CsNaNbOF5 (Pbcn): calculated and measured properties

### Volume
| source | value | notes |
|---|---|---|
| measured | 17.12 Å³/atom | 153 K, diffraction |
| r²SCAN | 17.19 Å³/atom | calculated |